DFT results

We ran hybrid DFT (HSE06) on La4O4S3 (space group Amm2) and found that its high-frequency dielectric constant is 5.00, its refractive index (RI) is 2.24, its n_max − n_min is 0.325, its normal-incidence reflectivity from ε_∞ is 0.146 and its optical polarizability is 30.1 Å³ per formula unit.

We ran DFT (r2SCAN) on H9 In1 N2 O8 P2 (space group Fdd2, orthorhombic) (remark: has imaginary modes) and found that its high-frequency dielectric constant is 2.64, its refractive index (RI) is 1.62, its n_max − n_min is 0.017, its normal-incidence reflectivity from ε_∞ is 0.056, its optical polarizability is 16.6 Å³ per formula unit and its highest polar LO phonon frequency is 3374 cm^-1.

We ran hybrid DFT (HSE06) on zinc dibromide (ZnBr₂) (space group I4₁/acd, tetragonal) and found that its high-frequency dielectric constant is 3.35, its refractive index (RI) is 1.83, its n_max − n_min is 0.018, its normal-incidence reflectivity from ε_∞ is 0.086 and its optical polarizability is 8.97 Å³ per formula unit. Experimentally, it has a refractive index of 1.818 (at 589 nm).

When Ag1 O8 Se2 Y1 (space group R3̄, rhombohedral) is calculated with hybrid DFT (HSE06), the high-frequency dielectric constant is 3.06, the refractive index (RI) is 1.75, the n_max − n_min is 0.009, the normal-incidence reflectivity from ε_∞ is 0.074 and the optical polarizability is 16.3 Å³ per formula unit.

When K1 Nd1 S4 Si1 (space group P2₁, monoclinic) is calculated with r2SCAN and r2SCAN+rVV10, the high-frequency dielectric constant is 4.40, the phonon contribution to the static permittivity is 4.92, the refractive index (RI) is 2.10, the n_max − n_min is 0.258, the normal-incidence reflectivity from ε_∞ is 0.126 and the optical polarizability is 22.2 Å³ per formula unit.

When SrAg2TiS4 (space group I222) is calculated with hybrid DFT (HSE06), the high-frequency dielectric constant is 6.67, the refractive index (RI) is 2.58, the n_max − n_min is 0.073, the normal-incidence reflectivity from ε_∞ is 0.195 and the optical polarizability is 28.6 Å³ per formula unit.

When Cl4 Gd1 Li1 (space group I4₁/a, tetragonal) is calculated with hybrid DFT (HSE06), the high-frequency dielectric constant is 3.18, the refractive index (RI) is 1.78, the n_max − n_min is 0.040, the normal-incidence reflectivity from ε_∞ is 0.079 and the optical polarizability is 13.9 Å³ per formula unit.

When Cl1 Dy1 O3 Se1 (space group Pnma, orthorhombic) is calculated with hybrid DFT (HSE06), the high-frequency dielectric constant is 3.06, the refractive index (RI) is 1.75, the n_max − n_min is 0.091, the normal-incidence reflectivity from ε_∞ is 0.074 and the optical polarizability is 10.8 Å³ per formula unit.

We ran DFT (r2SCAN) on Cd1 Cu2 Ge1 S2 Se2 (space group Fmm2, orthorhombic) and found that its high-frequency dielectric constant is 9.60, its phonon contribution to the static permittivity is 2.82, its refractive index (RI) is 3.10, its n_max − n_min is 0.177, its normal-incidence reflectivity from ε_∞ is 0.262 and its optical polarizability is 30.3 Å³ per formula unit.

When B2 Mg3 Mn1 O8 (space group C2/m, monoclinic) is calculated with r2SCAN+U and HSE06, the high-frequency dielectric constant is 3.85, the phonon contribution to the static permittivity is 6.08, the refractive index (RI) is 1.96, the n_max − n_min is 0.290, the normal-incidence reflectivity from ε_∞ is 0.106 and the optical polarizability is 15.2 Å³ per formula unit.

When Ga1 In1 O6 Te1 (space group P3̄1c, trigonal) is calculated with hybrid DFT (HSE06), the high-frequency dielectric constant is 3.80, the refractive index (RI) is 1.95, the n_max − n_min is 0.089, the normal-incidence reflectivity from ε_∞ is 0.104 and the optical polarizability is 11.8 Å³ per formula unit.

When Sr3MgSiN4 (space group Pnna) is calculated with DFT (r2SCAN), the high-frequency dielectric constant is 5.10, the phonon contribution to the static permittivity is 10.3, the refractive index (RI) is 2.26, the n_max − n_min is 0.034, the normal-incidence reflectivity from ε_∞ is 0.149 and the optical polarizability is 19.7 Å³ per formula unit.

When magnesium sulphate (MgSO₄) (space group Cmcm, orthorhombic) is calculated with DFT (r2SCAN), the high-frequency dielectric constant is 2.51, the phonon contribution to the static permittivity is 3.92, the refractive index (RI) is 1.58, the n_max − n_min is 0.013, the normal-incidence reflectivity from ε_∞ is 0.051 and the optical polarizability is 5.28 Å³ per formula unit. Experimentally, it has a refractive index of 1.56 (orthorhombic, at 589 nm, single value).

We ran hybrid DFT (HSE06) on SrBi2Te4 (space group R-3m) and found that its high-frequency dielectric constant is 13.3, its refractive index (RI) is 3.65, its n_max − n_min is 0.703, its normal-incidence reflectivity from ε_∞ is 0.325 and its optical polarizability is 48.1 Å³ per formula unit.

We ran hybrid DFT (HSE06) on lithium hexafluorobismuthate (LiBiF₆) (space group R3̄, rhombohedral) and found that its high-frequency dielectric constant is 2.24, its refractive index (RI) is 1.50, its n_max − n_min is 0.001, its normal-incidence reflectivity from ε_∞ is 0.040 and its optical polarizability is 7.39 Å³ per formula unit.

When calcium diamide (Ca(NH₂)₂) (space group P2₁/c, monoclinic) is calculated with hybrid DFT (HSE06), the high-frequency dielectric constant is 2.73, the refractive index (RI) is 1.65, the n_max − n_min is 0.018, the normal-incidence reflectivity from ε_∞ is 0.060 and the optical polarizability is 5.86 Å³ per formula unit.

We ran DFT (r2SCAN) on Ho2 S4 Zn1 (space group Pnma, orthorhombic) and found that its high-frequency dielectric constant is 5.51, its phonon contribution to the static permittivity is 7.92, its refractive index (RI) is 2.35, its n_max − n_min is 0.014, its normal-incidence reflectivity from ε_∞ is 0.162 and its optical polarizability is 23.7 Å³ per formula unit.

We ran hybrid DFT (HSE06) on Ba2 F18 Ni7 (space group P1̄, triclinic) and found that its high-frequency dielectric constant is 2.44, its refractive index (RI) is 1.56, its n_max − n_min is 0.020, its normal-incidence reflectivity from ε_∞ is 0.048 and its optical polarizability is 25.8 Å³ per formula unit.

When perovskite TlCrO₃ is calculated with hybrid DFT (HSE06), the high-frequency dielectric constant is 6.18, the refractive index (RI) is 2.49, the n_max − n_min is 0.069, the normal-incidence reflectivity from ε_∞ is 0.182 and the optical polarizability is 8.38 Å³ per formula unit.

We ran hybrid DFT (HSE06) on Ba1 Cu1 F1 O4 P1 (space group P2₁2₁2₁, orthorhombic) and found that its high-frequency dielectric constant is 2.97, its refractive index (RI) is 1.72, its n_max − n_min is 0.055, its normal-incidence reflectivity from ε_∞ is 0.071 and its optical polarizability is 9.86 Å³ per formula unit.

When Aurivillius-phase Bi₂NbO₅F (space group Pca2₁, orthorhombic) is calculated with hybrid DFT (HSE06), the high-frequency dielectric constant is 5.20, the refractive index (RI) is 2.28, the n_max − n_min is 0.177, the normal-incidence reflectivity from ε_∞ is 0.152 and the optical polarizability is 17.1 Å³ per formula unit.

We ran hybrid DFT (HSE06) on O7 Ta2 Zn2 (space group C2/c, monoclinic) and found that its high-frequency dielectric constant is 3.56, its refractive index (RI) is 1.89, its n_max − n_min is 0.047, its normal-incidence reflectivity from ε_∞ is 0.095 and its optical polarizability is 16.3 Å³ per formula unit.

When calcium metagermanate garnet is calculated with DFT (r2SCAN), the high-frequency dielectric constant is 3.42, the phonon contribution to the static permittivity is 6.82, the refractive index (RI) is 1.85, the n_max − n_min is 0.001, the normal-incidence reflectivity from ε_∞ is 0.089 and the optical polarizability is 6.46 Å³ per formula unit.

When Cs1 H5 N2 (space group Pnma, orthorhombic) is calculated with hybrid DFT (HSE06), the high-frequency dielectric constant is 2.58, the refractive index (RI) is 1.61, the n_max − n_min is 0.098, the normal-incidence reflectivity from ε_∞ is 0.054 and the optical polarizability is 7.98 Å³ per formula unit.

When In2 Mn1 O6 Zn1 (space group R3, rhombohedral) is calculated with hybrid DFT (HSE06), the high-frequency dielectric constant is 5.11, the refractive index (RI) is 2.26, the n_max − n_min is 0.064, the normal-incidence reflectivity from ε_∞ is 0.150 and the optical polarizability is 15.3 Å³ per formula unit.

We ran hybrid DFT (HSE06) on La2 O4 (space group Amm2, orthorhombic) and found that its high-frequency dielectric constant is 3.82, its refractive index (RI) is 1.95, its n_max − n_min is 0.121, its normal-incidence reflectivity from ε_∞ is 0.104 and its optical polarizability is 10.7 Å³ per formula unit.

When Bi1 Ca3 Sb1 (space group Pmmn, orthorhombic) is calculated with r2SCAN and r2SCAN+rVV10 (remark: has imaginary modes), the high-frequency dielectric constant is 9.50, the refractive index (RI) is 3.08, the n_max − n_min is 0.115, the normal-incidence reflectivity from ε_∞ is 0.260, the optical polarizability is 29.4 Å³ per formula unit and the highest polar LO phonon frequency is 241 cm^-1.

When gallium(III) phosphide (GaP) (space group P4₂/mnm, tetragonal) is calculated with DFT (r2SCAN), the high-frequency dielectric constant is 8.87, the phonon contribution to the static permittivity is 1.93, the refractive index (RI) is 2.98, the n_max − n_min is 0.084, the normal-incidence reflectivity from ε_∞ is 0.247 and the optical polarizability is 7.38 Å³ per formula unit. Measurements on GaP (F-43m) find an electronic permittivity of 9.11 (300 K) and a refractive index of 2.964 (at 10000 nm).

We ran hybrid DFT (HSE06) on thallium(I) orthophosphate (Tl₃PO₄) (space group P6₃, hexagonal) and found that its high-frequency dielectric constant is 4.11, its refractive index (RI) is 2.03, its n_max − n_min is 0.056, its normal-incidence reflectivity from ε_∞ is 0.115 and its optical polarizability is 19.5 Å³ per formula unit.

We ran hybrid DFT (HSE06) on Ba1 O4 Sn3 (space group P6̄2c, hexagonal) and found that its high-frequency dielectric constant is 5.28, its refractive index (RI) is 2.30, its n_max − n_min is 0.081, its normal-incidence reflectivity from ε_∞ is 0.155 and its optical polarizability is 21.9 Å³ per formula unit.

When La1 O1 P1 Zn1 (space group P4/nmm, tetragonal) is calculated with DFT (r2SCAN), the high-frequency dielectric constant is 8.18, the phonon contribution to the static permittivity is 15.8, the refractive index (RI) is 2.86, the n_max − n_min is 0.367, the normal-incidence reflectivity from ε_∞ is 0.232 and the optical polarizability is 12.2 Å³ per formula unit.

When kappa-aluminium oxide is calculated with hybrid DFT (HSE06), the high-frequency dielectric constant is 3.00, the refractive index (RI) is 1.73, the n_max − n_min is 0.011, the normal-incidence reflectivity from ε_∞ is 0.072 and the optical polarizability is 4.29 Å³ per formula unit. In experiments on Al2O3 (R-3c), the electronic permittivity is 3.1 (single crystal, 300 K). In experiments on Al2O3 (corundum, R-3c), the size of the birefringence is 0.008 (single crystal, visible). In experiments on Al2O3 (sapphire, R-3c), the refractive index is 1.76 (visible).